First-principles data

We ran GFN1-xTB (tight binding) on GeSi6C7 in R3m (P = 1.5 GPa) and found that its theoretical VBM–CBM gap is 0.00 eV. When hafnium tantalum carbide (HfTa5C6) in C2/m is calculated with LDA (VWN), the density of electronic states g(E) within roughly 0.4 eV on either side of the Fermi level is 0.305 states/eV per atom. We ran PBE on tantalum molybdenum nitride (TaMo3N4) in P2/m (+2.25% [001] uniaxial strain, lateral dimensions fixed) and found that its theoretical VBM–CBM gap is 0.00 eV. We ran PBEsol on a sheet of SnTi2TeS2Se3 and found that its avg. NN distance r_NN is 2.506 Å, its thickness between the outermost atoms is 3.378 Å, its a-axis lattice constant is 3.548 Å, its b-axis length is 18.91 Å and its mean distance d_avg of the 6 nearest atoms from the Ti site is 2.560 Å. When scandium indium nitride (Sc4InN5) in R-3m is calculated with PET-MAD-S 1.6 (machine-learned potential), the polycrystalline shear modulus in the Voigt-Reuss-Hill approximation is 143.9 GPa, the Young's modulus (Voigt–Reuss–Hill average) is 347.3 GPa, the C11 is 409.6 GPa, the C12 is 97.99 GPa, the C13 is 88.28 GPa and the C33 is 407.6 GPa. We ran optB88-vdW on zb-MnAs and found that its cell volume per atom is 22.0 Å3/atom. In experiments on MnAs (Pnma), the volume is 16.73 Å³/atom (diffraction). When IrO2 in P42/mnm is calculated with r²SCAN, the density of electronic states g(E) within roughly 0.2 eV on either side of the Fermi level is 0.497 states/eV per atom. When scandium aluminum oxide (ScAlO3) in Cm (uniaxially strained by -1.6% along [100]) is calculated with r²SCAN, the a-axis lattice constant is 11.55 Å, the b-axis length is 3.035 Å, the length of lattice vector c is 6.349 Å, the mass per unit volume is 3.733 g/cm^3, the avg. NN distance r_NN is 1.886 Å and the distance from aluminum to the closest atom in its first coordination shell is 1.780 Å. As measured, unstrained ScAlO3 (perovskite, Pnma) has a density of 4.28 g/cm³. When PbBPF10 in P-62m is calculated with PBEsol, the electron effective mass is 1.19 m_0. When antifluorite Li2S is calculated with PET-MAD-S 1.6 (machine-learned potential) (remark: without LO-TO splitting), the maximum zone-center phonon frequency (no LO-TO splitting) is 373 1/cm. As measured, Li2S (Fm-3m) has a highest zone-centre phonon of 373 cm⁻¹ (powder, Raman spectroscopy). We ran PBE+D3(BJ) on gamma-In2S3 and found that its bulk modulus K is 40 GPa. Experiment gives In2S3 (I41/amd) a bulk modulus of 57 GPa (powder, 300 K, synchrotron X-ray diffraction in a diamond anvil cell). We ran r²SCAN on zirconium titanium nitride (ZrTiN) in Pmn2_1 (remark: doubtful: it includes the strain energy of another functional's geometry) and found that its formation enthalpy is -1.39 eV/atom. We ran PBE on magnesium nickel iron oxide (MgNiFe4O8) in R3m (strained +1.12% in shear between [11-20] and [0001]) (remark: doubtful) and found that its density of electronic states g(E) within roughly 0.4 eV on either side of the Fermi level is 0.456 states/eV per atom and its energy relative to the unstrained structure is 0.207 meV per atom. We ran PBEsol on ytterbium magnesium antimonide (YbMg2Sb2) in P-3m1 (biaxial ε_∥ = +1.5%, (0001) plane) and found that its lowest zone-center optical phonon frequency (negative if imaginary) is 78.06 1/cm. When rutile (TiO2) (strained +2.25% in shear between [100] and [001]) is calculated with GW (G0W0 from PBE), the theoretical smallest direct gap is 3.197 eV. In the lab, unstrained TiO2 (rutile, P42/mnm) shows a smallest direct gap of 3.2 eV. When intermetallic YFe5 in P6/mmm (biaxial ε_∥ = -3%, (0001) plane) is calculated with PBEsol, the magnetization M is 1.41 Bohr magnetons per atom. When MgPbO2I2 in Pmm2 is calculated with PBE+D3(BJ), the formation enthalpy is -1.25 eV/atom. We ran PBE on SiGe7 in Amm2 (remark: without LO-TO splitting) and found that its maximum zone-center phonon frequency (no LO-TO splitting) is 365 1/cm. We ran HSE06@PBE on tin silicide (SnSi3) in Imm2 and found that its theoretical VBM–CBM gap is 0.67 eV. We ran PBEsol on cesium sodium fluoride (Cs2NaF3) in P-3m1 and found that its lowest zone-center optical phonon frequency (negative if imaginary) is 44.48 1/cm and its mean clamped-ion dielectric constant is 2.376. When ScAlB2N4 in P3m1 is calculated with PBEsol, the electron effective mass is 1.12 m_0. When tin lead germanide (SnPbGe2) in P-4m2 is calculated with PBE, the polycrystalline shear modulus in the Voigt-Reuss-Hill approximation is 21.85 GPa, the Young's modulus (Voigt–Reuss–Hill average) is 55.42 GPa, the C11 is 71.71 GPa, the C12 is 18.33 GPa, the C13 is 29.77 GPa and the C33 is 59.41 GPa. When InGaPSb in P3m1 (+2.4% biaxial strain in the (0001) plane) is calculated with PBEsol, the cell volume per atom is 27.9 Å3/atom. We ran r²SCAN+rVV10 on rubidium copper vanadium nitride (RbCuVN2) in P-4m2 and found that its density of electronic states g(E) within roughly 0.2 eV on either side of the Fermi level is 0.261 states/eV per atom, its degree of spin polarisation around E_F is 99.12 % and its largest local magnetic moment (spin contribution) is 1.115 μB. We ran r²SCAN+rVV10 on 4Hc-TaSe2 (remark: doubtful) and found that its density of electronic states g(E) within roughly 0.4 eV on either side of the Fermi level is 0.627 states/eV per atom. When NaLaPI in P4/mmm is calculated with PET-OMat-S (machine-learned potential), the cell volume per atom is 30.4 Å3/atom. We ran rev-vdW-DF2 on L12 Pd3Pt and found that its density of electronic states g(E) within roughly 0.2 eV on either side of the Fermi level is 1.877 states/eV per atom, its polycrystalline shear modulus in the Voigt-Reuss-Hill approximation is 50.95 GPa, its Young's modulus (Voigt–Reuss–Hill average) is 141.3 GPa, its C11 is 244.8 GPa, its C12 is 188.4 GPa and its C44 is 75.63 GPa. When titanium tungsten arsenide (TiWAs2) in Imm2 (+1% biaxial strain in (010), no Poisson relaxation) is calculated with optB88-vdW (remark: without LO-TO splitting), the maximum zone-center phonon frequency (no LO-TO splitting) is 302 1/cm. We ran SevenNet-l3i5 (machine-learned potential) on strontium zirconium niobium oxide (Sr2ZrNbO6) in P4/mmm and found that its cell volume per atom is 14.2 Å3/atom. We ran LDA on WMoN2 in Pmm2 (remark: without LO-TO splitting) and found that its maximum zone-center phonon frequency (no LO-TO splitting) is 595 1/cm. We ran LDA on rock-salt InN (at the lattice parameters of HfN) and found that its polycrystalline Poisson's ratio ν (Hill average) is 0.282, its polycrystalline longitudinal sound velocity is 7.290 km s⁻¹, its S-wave velocity of the polycrystalline material is 4.017 km s⁻¹ and its Θ_D (elastic) is 596.8 K. As measured, unstrained InN (wurtzite, P63mc) has a Debye temperature of 660 K (calorimetric, calorimetry). When zinc-blende HfC (uniaxially strained by -1.5% along [001]) is calculated with PBEsol (remark: doubtful: the gap is so narrow that the bands may be inverted), the electron effective mass is 0.68 m_0.